First-principles data

| Crystal | Space group | Case | experimental value | Functional | Remark | Result |
|---|---|---|---|---|---|---|
| WMoTe4 | Pmn21 | sheet, 1 layer | - | LDA | - | work function φ 4.67 eV |
| LaNi2Ge2 | I4/mmm | (100) surface, 8.3 Å film | - | PBEsol | - | work function φ 3.94 eV |
| Fe$_2$SrO$_3$(100) | Cmmm, No. 65 | 5.8 Å thick layer | - | revPBE | - | N(E) within ~0.2 eV of E$_F$ 0.584 states/eV per atom; spin polarization near the Fermi level -96.84 %; maximum local spin moment 3.494 Bohr magnetons |
| ordered PdSeTe$_{0.5}$S$_{0.5}$ | P2$_1$, No. 4 | - | - | PBEsol | doubtful | electron effective mass m* 0.40 m0 |
| WNb(010) | Cmmm, No. 65 | 6.8 Å thick layer | - | PBEsol | - | work function φ 4.98 eV |
| ordered CuGa$_{0.5}$Al$_{0.5}$O$_2$ | P$\bar{6}$m2, No. 187 | cadmium at the aluminum position (Cd$_{\mathrm{Al}}$), 16.7% Cd substitution | - | PBE | - | cell length a 2.999 angstrom; lattice parameter c 22.99 angstrom; average distance from the dopant site to its 6 nearest neighbors 2.265 angstrom; change in cell volume per atom 3.186 % |
| AlScO$_3$(001) | C2/m, No. 12 | 12.8 Å thick layer | - | RPBE | - | ionisation energy 5.79 eV |
| Zr$_4$CP$_4$(100) | I4/mmm, No. 139 | 9.2 Å thick layer | - | r2SCAN | doubtful: it includes the strain energy of another functional's geometry | surface energy 0.77 J m⁻² |
| AgO | - | (101) surface slab, around 8 angstroms thick, outermost oxygen swapped out for carbon | - | PBEsol | - | work function φ 5.24 eV |
| HgZnSe2 | R3m | (11-20) surface, 8.3 Å film | - | HSE06 | - | theoretical direct gap E$_g$,dir 1.929 eV |
| GaAl5As6 | Pmm2 | Ge substituting for As (site 3 of 4), 1 in 24 | - | r2SCAN | doubtful | substitution energy 1.88 eV |
| ordered Ga$_{0.4}$Al$_{0.6}$P$_{0.4}$As$_{0.6}$(010) | Cm, No. 8 | 5.9 Å thick layer | - | PBEsol | - | ionisation energy 5.38 eV |
| ordered Hf$_{0.5}$Zr$_{0.25}$Ti$_{0.25}$O$_2$ | Cmm2, No. 35 | - | - | SevenNet-0 (machine-learned potential) | - | volume 12.4 A^3/atom |
| Sc$_3$LuS$_4$ | Pm$\bar{3}$m, No. 221 | - | - | PBE | - | theoretical density 4.977 g cm⁻³; mean nearest-neighbour distance 2.634 angstrom; cell length a 5.268 angstrom; average bond length from Sc to its 6 closest atoms 2.634 angstrom; average bond length from Lu to its 6 closest atoms 2.634 angstrom |
| PbO | Pmn2$_1$, No. 31 | two-dimensional structure, 1 ML | - | PBE+D3(BJ) | - | conduction band minimum below the vacuum level 2.29 eV |
| InAl2N3 | P3m1 | (11-20) surface, 4.9 Å film | - | PBE | - | theoretical direct gap E$_g$,dir 0.803 eV |
| NiAl | - | (110) film, about 14 Å thick, with Ge for the outermost Al | - | PBEsol | - | theoretical E$_g$ 0.00 eV |
| Zr3CN2 | Immm | - | - | PET-MAD-S 1.6 (machine-learned potential) | - | volume 12.5 A^3/atom |
| TiS3 | P21/m | sheet, 1 layer | - | revPBE | - | conduction band minimum below the vacuum level 5.04 eV |
| ordered HfSn$_{0.5}$Si$_{0.5}$O$_4$ | Pm, No. 6 | - | - | SCAN | doubtful: it includes the strain energy of another functional's geometry | enthalpy of formation -3.05 eV per atom |
| ordered Ga$_{0.5}$Al$_{0.5}$As$_{0.5}$Sb$_{0.5}$ | P3m1, No. 156 | - | - | PET-MAD-S 1.6+D3(BJ) (machine-learned potential) | - | volume 25.5 A^3/atom |
| orthorhombic NiGe(100) | Pnma, No. 62 | 5.4 Å thick layer | - | SevenNet-l3i5 (machine-learned potential) | - | surface energy 1.14 J m⁻² |
| InGa2Sb3 | I-4m2 | (100) surface, 8.9 Å film | - | PBEsol | - | theoretical E$_g$ 0.46 eV |
| AlNiCoRu | F$\bar{4}$3m, No. 216 | neutral antisite aluminum on the nickel sublattice (Al$_{\mathrm{Ni}}$), periodic cell with 32 atoms | - | PBEsol | - | N(E) within ~0.4 eV of E$_F$ 1.128 states/eV per atom; spin polarization near the Fermi level -10.82 %; total magnetization of the cell 11.99 Bohr magnetons; maximum local spin moment 0.949 Bohr magnetons |
| orthorhombic GeS | - | two-dimensional structure, number of layers: 3 | GeS (orthorhombic (GeS-type, Pnma)): ionisation energy 5.7 eV (photoemission) | HSE06@PBE | - | ionisation energy 5.25 eV |
| Al$_3$Ag$_2$Ni(110) | P4/mmm, No. 123 | 6.3 Å thick layer | - | r2SCAN | doubtful: it includes the strain energy of another functional's geometry | surface energy 1.15 J m⁻² |
| InCu3O2 | R-3m | - | - | MACE-MPA-0 (machine-learned potential) | without LO-TO splitting | ω$_{max}$(Γ) 610 cm⁻¹ |
| Ge3Si | P3m1 | (11-20) surface, 8.0 Å film, hydrogen-capped | - | PBE | - | γ (relative to bulk and molecular H$_2$) 0.286 J m⁻² |
| LiNO2(110) slab | Imm2, orthorhombic | film thickness 13.9 Å | - | PBEsol | - | conduction band minimum below the vacuum level 4.23 eV |
| PdSeS | Pca2$_1$, No. 29 | neutral vacant palladium site (Va$_{\mathrm{Pd}}$), periodic cell with 24 atoms | - | LDA | - | N(E) within ~0.4 eV of E$_F$ 0.278 states/eV per atom |
| MnP | - | (001) surface slab, around 9 angstroms thick, outermost phosphorus swapped out for arsenic | - | PBEsol | doubtful: the cells may be in different spin or electronic states, so their differences needn't come from the stated change | net magnetic moment μ 0.56 μB/atom |
| RuNiGe2 | P4/mmm | (110) surface, 6.5 Å film | - | PBE | - | work function φ 4.55 eV |